TmAgTe2 (P-421m): calculated and measured properties

Lattice constant c. Calculations give 4.621 Å with PBEsol. Experiment gives 4.53 Å (polycrystal, powder XRD) and 4.526 Å (low-temperature tetragonal, powder XRD).

Lattice constant a. Calculations give 6.921 Å with PBEsol. Experiment gives 7.091 Å (low-temperature tetragonal, powder XRD) and 7.083 Å (polycrystal, powder XRD).

Density. Calculations give 7.854 g/cm³ with PBEsol, 7.64 g/cm³ with r2SCAN0, 7.76 g/cm³ with r2SCAN+rVV10, 7.63 g/cm³ with r2SCAN and 7.94 g/cm³ with HSEsol. In the lab it is 7.78 g/cm³ (tetragonal, AgGdTe2 type, X-ray).

Longitudinal speed of sound. Calculations give 3.28 km/s with r2SCAN+rVV10. Experiment gives 2.81 km/s (polycrystal).

Transverse speed of sound. Calculations give 1.79 km/s with r2SCAN+rVV10. Experiment gives 1.625 km/s (polycrystal).